1. GaAlO3 (R32): r²SCAN (remark: doubtful) hole effective mass m_h* harmonically averaged over directions 1.533 m_0
2. cubic aluminium phosphide: PBE volume per atom 20.9 Å³/atom
3. ZrTa3Nb4N8 (P3m1, trigonal), pressurized to 12 GPa: MACE-MPA-0 (machine-learned potential) volume per atom 10.6 Å³/atom
4. Na2NbNO6 (R32, rhombohedral), pressurized to 7.5 GPa: PBEsol volume per atom 11.8 Å³/atom
5. CeRu4P12 (Im-3, cubic), pressurized to 4 GPa: r²SCAN min. optical phonon freq. at Γ (imag. as negative) 89.48 cm⁻¹
6. bismuth trisulfide (Pnma, orthorhombic), uniaxial strain ε = +2% along [010]: PET-MAD-S 1.6+D3(BJ) (machine-learned potential) ΔE vs. the undeformed cell 2.032 meV atom⁻¹, uniaxial stress (+ tensile, − compressive) 1.301 GPa
7. Ti2Pt2SiGe (P-4m2), -3.6% uniaxial strain along [100]: PBE ΔE vs. the undeformed cell 12.78 meV atom⁻¹, uniaxial stress (+ tensile, − compressive) -6.211 GPa
8. HfWS2Se2, atomically thin sheet, lattice parameters set to HfZrS2Se2 values: HSEsol (remark: doubtful: this k-mesh is coarse for a metal) work function 5.31 eV
9. Ti2SnO6 (C2, monoclinic), +2% isotropic strain within the (001) plane: r²SCAN d_max from O to its first coordination shell 1.943 Å, lattice strain perpendicular to the (001) planes -0.084 %
10. Ga2YBN4 (Cm, monoclinic): PBEsol CBM effective mass 0.22 m_0
11. Sc2In3AlN6 (P2/m, monoclinic): SevenNet-l3i5 (machine-learned potential) compression modulus 181 GPa
12. CSi5 (P3m1, trigonal): GFN1-xTB (tight binding) volume per atom 18.3 Å³/atom
13. Ba2ZrSnO6 (P4/mmm): optB88-vdW theoretical bandgap energy 1.72 eV; vs measured: BaZr0.5Sn0.5O3 (alloy, Pm-3m): band gap = 4.2 eV (UV-vis diffuse reflectance at room temperature)
14. HfTi7Si8 (Pm), -0.8% uniaxial strain along [100]: r²SCAN volume per atom 15.0 Å³/atom
15. Eu2Zn5Sb (Cmcm): PBE+U formation energy per atom -0.41 eV atom⁻¹
16. germanium monoselenide, atomically thin sheet: HSE06@PBE E_vac − E_VBM 4.40 eV
17. InVO2 (Fd-3m): PBE+U volume per atom 13.5 Å³/atom
18. Rb2TeCl3Br3 (R3m, rhombohedral): PBEsol formation energy per atom -1.28 eV atom⁻¹
19. Ge2Sc2Te5 (P-3m1): GLLB-SC theoretical bandgap energy 1.27 eV
20. VSnSe4 (P2/m, monoclinic): rev-vdW-DF2 density of states N(E) averaged over approximately E_F ± 0.4 eV 0.563 states/eV per atom, maximum local spin moment 0.896 μ_B
21. BaCuGaH6 (F-43m), on the lattice of BaCuAlH6: PBEsol average nearest-neighbour interatomic distance 1.914 Å
22. Hf2GaAl (Cmmm, orthorhombic), +2% isotropic strain within the (010) plane: PBE (remark: doubtful) avg. Fermi velocity v_F 4.281 10⁵ m/s
23. titania-II (Pbcn, orthorhombic), +1% isotropic strain within the (010) plane: Buckingham (force field) ΔE vs. the undeformed cell 2.349 meV atom⁻¹, mean in-plane stress (negative in compression) 3.718 GPa
24. wurtzite cadmium(II) telluride: PBEsol compression modulus 43 GPa; vs measured: CdTe (F-43m): bulk modulus = 42.4 GPa